First-principles data

Au6AlS2 in P21/m, No. 11 was studied in r²SCAN, where its volumetric mass density equals 12.00 g/cc, its E_compound − E_competing phases equals 187 meV atom⁻¹, its cohesive energy (E_coh) equals 3.53 eV/atom and its Fermi-level density of states equals 0.27 per eV per atom.

Within r²SCAN, the LuMo(PO4)3 (10-11) surface in R3c, No. 161 (remark: may be polar) is found to have a surface formation energy of 0.85 J m-2.

Interstitial carbon in Ni3Si2 in Pnma, No. 62 was studied in r²SCAN, where its binding energy of an extra carbon atom to the host lattice equals -2.71 eV, its volume change on inserting one C atom equals 4.8 Å3 and its Δμ_tot of the cell upon incorporation of a single C atom equals 0.00 μ_B.

Zn2AlSbTe2 in Cc was studied in HSE06, where its calculated electronic band gap equals 2.27 eV.

Within r²SCAN, YCo2Al in Pmma, No. 51 is found to have a volumetric mass density of 5.79 g/cc, an E_compound − E_competing phases of 33 meV atom⁻¹, a cohesive energy (E_coh) of 4.59 eV/atom and a Fermi-level density of states of 0.64 per eV per atom.

Within r2SCAN+rVV10, RbGaSe3 in R-3, No. 148 is found to have a Wulff-shape surface energy Σγ_hkl A_hkl/ΣA_hkl of 0.22 J m-2, a Wulff area ratio A_{hkl}/A_total for the dominant form of 69 %, an equilibrium morphology flatness of 1.09, an elongation of the equilibrium crystal shape of 1, a sphericity of the Wulff shape of 0.88 and a formation energy E_f of 5 nm NPs of -0.798 eV/atom.

Within r²SCAN, Ni3Zn3Pb in Cmcm, No. 63 is found to have a magnetic moment per atom of 0.00 μB/atom.

Within r2SCAN, from the Fermi surface, ReCo3Al4 in R-3m, No. 166 is found to have a ⟨ħω_p⟩ of 4.34 eV.

Within r2SCAN+rVV10, ordered Ga0.2Al0.8N in R3m, No. 160 is found to have a bulk elastic modulus of 210 GPa.

Within r2SCAN+rVV10, the Tl3SbS3 (11-20) surface in R3m, No. 160 is found to have a surface formation energy of 0.38 J m-2.

Measurements on Cu2S (P21/c) find a band gap of 1.2 eV (p-type). Within HSE06 with spin-orbit coupling, tetragonal Cu2S is found to have a calculated electronic band gap of 1.73 eV.

Within HISS, ZnGeO3 in Pnma is found to have a HISS-predicted energy gap of 5.12 eV and a calculated excess of the smallest direct bandgap over the fundamental bandgap at the HISS level of 0.00 eV.

SrCa(O2)(OH)2 in P21/m was studied in r²SCAN, where its average volume per atom equals 12.7 Å³ per atom.

the Na3In2(PO4)3 (110) surface in C2/c, No. 15 was studied in r²SCAN, where its ionization potential (IP) equals 6.28 eV.

Experiment gives TiPd3 (P63/mmc) a formation enthalpy of -260 kJ/mol. Within BEEF-vdW, TiPd3 in I4/mmm (compare: structure) is found to have an energy of formation ΔEf at the BEEF-vdW level of -0.564 eV/atom, a BEEF-vdW ensemble spread in E_form of 0.096 eV/atom, a standard deviation σ of ΔE vs. the lower-energy crystal structure in the trial report of 9 meV atom⁻¹ and an ensemble probability of being more stable than the lower-energy structure reported in its trial of 0.00 %.

Within r²SCAN, the SmAlO3 perovskite (010) surface is found to have a surface formation energy of 1.74 J m-2.

In7AsP6 in Cmc21, No. 36 was studied in r2SCAN+rVV10, where its formation energy per atom equals -0.35 eV/atom.

La6Ti5TcSb5AsO36 in C2, No. 5 was studied in r²SCAN (remark: the magnetic order is undecided), where its largest site-resolved magnetic moment equals 1.69 μ_B, its μ_0M_s equals 0.05 T and its energy by which FM order is favored over the best competing order equals 0.0 meV per magnetic atom.

the CuAu3Be4 (10-11) surface in R3, No. 146 was studied in r²SCAN, where its surface formation energy equals 1.29 J m-2.

Within HSE06, Hg2(S2)(SO4) in P21/m is found to have a calculated electronic band gap of 3.29 eV.

Sc3InO6 in Pcca, No. 54 was studied in HSE06, where its calculated smallest direct gap equals 4.89 eV.

Experimentally, MoO3 (Pnma) has a volume of 12.68 Å³/atom (diffraction). Within r²SCAN, MoO3 in Fdd2, No. 43 is found to have an average volume per atom of 15.2 Å³ per atom.

Experiment gives Bi2Te3 (R-3m) an ionisation energy of 5.3 eV (photoemission threshold). Within r²SCAN, the rhombohedral Bi2Te3 (0001) surface is found to have an ionization potential (IP) of 5.67 eV.

the Tl2GaCl9 (010) surface in C2221, No. 20 was studied in r2SCAN+rVV10, where its E_vac − E_VBM (semilocal DFT) equals 8.51 eV and its semilocal electron affinity χ = E_vac − EC equals 6.96 eV.

ordered TlIn0.5Ga0.5Te2 in I-42m, No. 121 was studied in r2SCAN+rVV10, where its average volume per atom equals 31.9 Å³ per atom.

As measured, Ni2SbTe2 (P63/mmc) has a volume of 20.75 Å³/atom (diffraction). Within r2SCAN+rVV10, Ni2SbTe2 in P63/mmc is found to have an average volume per atom of 20.8 Å³ per atom.

AgCuSiS3 in Cc was studied in HSE06, where its average volume per atom equals 19.6 Å³ per atom.

Within r2SCAN+rVV10, Li3Sb(OH)6Cl2 in P321, No. 150 is found to have an average volume per atom of 11.2 Å³ per atom.

Within r²SCAN, the ordered In0.75Al0.25As (001) surface in I-42m, No. 121 is found to have a surface formation energy of 0.82 J m-2.

Within r²SCAN, ScZrFeAl3 in R3m, No. 160 is found to have a formation energy per atom of -0.47 eV/atom.

SrGe in Pnma, No. 62 was studied in r²SCAN, where its shear modulus of elasticity equals 33 GPa and its E equals 78 GPa.

HfCo2Si2 in P4/nmm, No. 129 was studied in r²SCAN, where its volumetric mass density equals 8.95 g/cc, its E_compound − E_competing phases equals 46 meV atom⁻¹, its cohesive energy (E_coh) equals 5.67 eV/atom and its Fermi-level density of states equals 0.44 per eV per atom.